{"formula": "beta-tin selenide", "case": "under uniaxial strain of +2% in the [001] direction, other dimensions fixed", "xc": "HSE06@PBE", "theoretical electronic band gap [eV]": 0.64, "expt.": "unstrained SnSe (orthorhombic (GeS-type, Pnma)): band gap 0.99 eV (single crystal, 20 K, x-polarised optical absorption)"}
{"formula": "TlOBr", "sg": "Pmmn", "xc": "PBEsol+D3(BJ)", "B0 [GPa]": 44}
{"formula": "Sc4SeS2", "sg": "R-3m", "xc": "rVV10", "volume per atom [Å^3/atom]": 20.1}
{"formula": "Hg3ZnTe4", "sg": "Pc", "xc": "HSE06", "remark": "doubtful: it includes the strain energy of another functional's geometry", "ΔE vs. I-42m order [meV atom⁻¹]": 3.315}
{"formula": "anti-CdCl2-type diyttrium carbide", "case": "+0.75% (10-10) biaxial strain", "xc": "r²SCAN", "near-Fermi-level density of states (DOS, window half-width ≈ 0.2 eV) [states/eV per atom]": 0.764, "Fermi velocity averaged over the Fermi surface [10⁵ m/s]": 2.278, "strain energy per atom [meV atom⁻¹]": 1.067, "average in-plane stress (σxx + σyy)/2 (tensile > 0) [GPa]": 1.018}
{"formula": "CoNiSe3", "sg": "R-3", "xc": "PBEsol", "lowest q = 0 optical phonon frequency ν_opt (minus sign if imaginary) [1/cm]": 101.2}
{"formula": "HfVCr2N2", "sg": "Amm2", "xc": "LDA", "theoretical electronic band gap [eV]": 0.00}
{"formula": "La4IrRh3Au2", "sg": "Cm", "case": "+2.25% uniaxial strain along [100]", "xc": "PBEsol", "near-Fermi-level density of states (DOS, window half-width ≈ 0.2 eV) [states/eV per atom]": 0.666, "strain energy per atom [meV atom⁻¹]": 2.459, "stress along the uniaxial loading direction (positive for tension) [GPa]": 1.433}
{"formula": "NbPtNi2Al4", "sg": "R3m", "xc": "PBEsol", "ΔEf [eV/atom]": -0.57}
{"formula": "titanium carbide", "sg": "Cmmm", "xc": "PET-OMat-S (machine-learned potential)", "volume per atom [Å^3/atom]": 10.6, "expt.": "TiC (Fm-3m): volume 10.13 Å³/atom (diffraction)"}
{"formula": "BaCrS2", "sg": "P4/nmm", "case": "-1.5% (001) biaxial strain", "xc": "PBEsol", "a-axis lattice constant [Å]": 4.466, "lattice constant c [Å]": 8.982, "mass density [g/cm³]": 4.699, "mean NN distance [Å]": 2.539, "min. Cr–1NN distance [Å]": 2.351, "longest Cr–neighbour distance in the first coordination sphere [Å]": 2.369}
{"formula": "Ca2MnN3", "sg": "P-1", "xc": "PBEsol", "a-axis lattice constant [Å]": 5.320, "unit cell dimension b [Å]": 5.651, "lattice constant c [Å]": 6.239, "mass density [g/cm³]": 3.763, "mean NN distance [Å]": 1.949}
{"formula": "MoNi7", "sg": "P-6m2", "case": "+1% biaxial strain in the (0001) plane, other dimensions held", "xc": "HSE06", "theoretical electronic band gap [eV]": 0.00}
{"formula": "SnZnTe2", "sg": "P63mc", "xc": "LDA", "remark": "doubtful: it includes the strain energy of another functional's geometry", "ΔEf [eV/atom]": -0.18}
{"formula": "W3MoSe4Te4", "sg": "Cm", "case": "under uniaxial strain of +2% in the [100] direction, other dimensions fixed", "xc": "r2SCAN+D3(BJ)", "mean NN distance [Å]": 2.594, "min. Mo–1NN distance [Å]": 2.539, "longest Mo–neighbour distance in the first coordination sphere [Å]": 2.719}
{"formula": "Li2PbGeS3Se", "sg": "Cm", "xc": "HSE06", "mean distance between the lead site and the 8 closest atoms [Å]": 3.193}
{"formula": "Ta2ZnC", "sg": "R-3m", "xc": "rev-vdW-DF2", "near-Fermi-level density of states (DOS, window half-width ≈ 0.2 eV) [states/eV per atom]": 0.312, "Fermi velocity averaged over the Fermi surface [10⁵ m/s]": 3.614}
{"formula": "Pt5Ni4Au", "sg": "P4/mmm", "xc": "EAM (force field)", "G_VRH [GPa]": 48.90, "VRH Young's modulus [GPa]": 136.1, "single-crystal elastic constant C11 [GPa]": 303.1, "single-crystal elastic constant C12 [GPa]": 163.5, "single-crystal elastic constant C13 [GPa]": 191.6, "single-crystal elastic constant C33 [GPa]": 211.4}
{"formula": "Al7N2P5", "sg": "I-4m2", "xc": "AM05", "hole eff. mass (directional harmonic avg.) [m_e]": 0.370}
{"formula": "VCrB2", "sg": "Cm", "xc": "SevenNet-0 (machine-learned potential)", "volume per atom [Å^3/atom]": 8.7}
{"formula": "MnIrCoAl", "sg": "P4/nmm", "xc": "r²SCAN", "remark": "without LO-TO splitting", "highest-frequency Γ mode without LO–TO splitting [1/cm]": 349}
{"formula": "MnNi2", "sg": "C2/m", "case": "uniaxial strain ε = +1.5% along [010]", "xc": "r²SCAN", "near-Fermi-level density of states (DOS, window half-width ≈ 0.4 eV) [states/eV per atom]": 1.003, "largest atomic spin magnetic moment [μ_B]": 3.645}
{"formula": "CsRb2I3Br6", "sg": "C2/m", "xc": "r²SCAN", "remark": "doubtful", "hole eff. mass (directional harmonic avg.) [m_e]": 1.382}
{"formula": "calcium metatantalate", "sg": "C2/m", "xc": "LDA", "remark": "doubtful: it includes the strain energy of another functional's geometry", "ΔEf [eV/atom]": -3.31}
{"formula": "orthorhombic LaTiO3", "sg": "Pnma", "case": "-1.6% uniaxial strain along [001]", "xc": "PBEsol+DMFT", "largest screened d-shell local moment in the paramagnetic phase [μ_B]": 0.430, "maximum equal-time d-shell moment [μ_B]": 1.349, "quasiparticle mass enhancement 1/Z": 1.808}
{"formula": "TiNi2Ga", "sg": "P4/mmm", "xc": "r²SCAN", "remark": "without LO-TO splitting", "highest-frequency Γ mode without LO–TO splitting [1/cm]": 306}
{"formula": "Sr2Fe2O5", "sg": "Pbcm", "xc": "r²SCAN", "theoretical electronic band gap [eV]": 0.00, "expt.": "Sr2Fe2O5 (Ima2): band gap 2.0 eV (film, optical transmission edge)"}
{"formula": "SnZn7S7Se", "sg": "P3m1", "xc": "PBEsol", "remark": "doubtful: the gap is so narrow that the bands may be inverted", "electron effective mass m* [m_e]": 0.87}
{"formula": "SrSbO3", "sg": "C2/m", "xc": "PBEsol", "G_VRH [GPa]": 48.24, "VRH Young's modulus [GPa]": 129.5, "median photon energy of the optical transitions [eV]": 5.035, "Poisson's ratio (Voigt–Reuss–Hill average)": 0.342, "longitudinal sound velocity vl (polycrystalline) [km/s]": 5.794}
{"formula": "FePtCuNi2", "sg": "Pm", "case": "43% unlike-species pairs, Pm ordering", "xc": "r²SCAN", "near-Fermi-level density of states (DOS, window half-width ≈ 0.4 eV) [states/eV per atom]": 0.797, "degree of spin polarisation around EF [%]": -59.78, "largest atomic spin magnetic moment [μ_B]": 3.003}
{"formula": "Sr2HfH8", "sg": "C2/m", "xc": "PBEsol", "near-Fermi-level density of states (DOS, window half-width ≈ 0.4 eV) [states/eV per atom]": 0.141}
{"formula": "thortveitite-type indium disilicate", "xc": "SevenNet-0 (machine-learned potential)", "volume per atom [Å^3/atom]": 12.4, "expt.": "volume 11.89 Å³/atom (300 K, diffraction)"}